Simulation summary

crystal & symmetry & system & theory & remark & result & expt. \\
\hline
PbNb2O6 & C2/m & - & AM05 & - & V/N 14.9 A^3/atom & PbNb2O6 (R3m): volume = 13.62 Å³/atom (diffraction) \\
AlGa$_{6}$La & P4/mmm, no. 123 & - & HSE06 & doubtful: the k-mesh, or the interpolation on it, may be too coarse & density of states within about 0.2 eV of the Fermi energy 0.357 states/eV per atom & - \\
Zr$_{2}$HfSr$_{2}$O$_{8}$ & C2/m, no. 12 & - & HSE06 & - & V/N 15.3 A^3/atom & - \\
RhPSe & P2$_{1}$3, no. 198 & - & r2SCAN & - & V/N 16.5 A^3/atom & - \\
NbB$_{4}$ & P6$_{3}$/mmc, no. 194 & - & PBEsol & - & formation enthalpy -0.25 eV atom⁻¹ & - \\
BaSr2CdTe4 & P2/m & - & PBEsol & - & electron effective mass m* 0.12 m_e & - \\
Nb$_{2}$TaC$_{2}$ & R$\bar{3}$m, no. 166 & - & HSE06 & doubtful: it includes the strain energy of another functional's geometry & formation enthalpy -0.73 eV atom⁻¹ & - \\
Zn$_{2}$CaSi$_{2}$ & I4/mmm, no. 139 & - & HSE06 & - & density of states within about 0.2 eV of the Fermi energy 0.156 states/eV per atom & - \\
ordered Mg$_{0.4}$Zn$_{0.2}$Cd$_{0.4}$S$_{0.4}$Te$_{0.6}$ & Cm, no. 8 & - & PBEsol & doubtful & ε(0) 10.1 & - \\
NbRh3 & Pm-3m & - & HSE06 & - & V/N 14.2 A^3/atom & volume = 14.34 Å³/atom (diffraction) \\
SnAlSrH & P3m1, no. 156 & - & LDA & - & V/N 20.9 A^3/atom & - \\
Mn$_{2}$Sr$_{2}$OTe$_{2}$F$_{2}$ & I4/mmm, no. 139 & -1% uniaxial strain along [110] & PBEsol & - & largest single-site spin moment (m$_{max}$) 3.738 Bohr magnetons; total energy per atom referenced to zero strain 0.510 meV/atom; σ$_{uniaxial}$ (tensile > 0) -0.831 GPa & - \\
ordered In$_{0.2}$Al$_{0.8}$Sb$_{0.2}$As$_{0.8}$ & R3m, no. 160 & +1% biaxial strain in the (11-20) plane & rVV10 & - & calculated min. direct gap 0.291 eV & - \\
Ge$_{6}$SiC & R3m, no. 160 & -0.5% uniaxial strain along [0001] & MACE-MPA-0 (machine-learned potential) & - & total energy per atom referenced to zero strain 0.173 meV/atom; σ$_{uniaxial}$ (tensile > 0) -0.549 GPa & - \\
TlLa$_{2}$NaTe$_{4}$ & P2/m, no. 10 & - & r2SCAN & - & lowest zone-center optical phonon frequency (negative if imaginary) 37.58 cm-1 & - \\
ordered Sr$_{1.5}$Ca$_{0.5}$SO & P4/mmm, no. 123 & - & HSE06 & doubtful: the cell and its end members may not have kept one structure & mixing energy relative to Sr$_{3}$CaO$_{4}$ and Sr$_{3}$CaS$_{4}$ in the Pm$\bar{3}$m structure 281.2 meV/atom & - \\